Computed values

Crystal & Space group & Case & Theory & Theoretical band gap [eV] & expt. \\
\hline
GaAl$_2$N$_3$ & P31m, #157 & - & sX-LDA & 4.36 & GaAl2N3 (alloy, P63mc): band gap 4.87 eV (film, optical transmittance and reflectance) \\
SrTaNO$_2$ & Pmc2$_1$, #26 & - & HSE & 1.92 & SrTaNO2 (I4/mcm): band gap 2.1 eV \\
RhPt$_2$Bi$_4$ (001) surface & C2/m, #12 & 12.1 Å film & HSE & 0.00 & - \\
WCo$_5$Al$_4$ (110) surface & P4/mmm, #123 & 7.8 Å film & HSE & 0.00 & - \\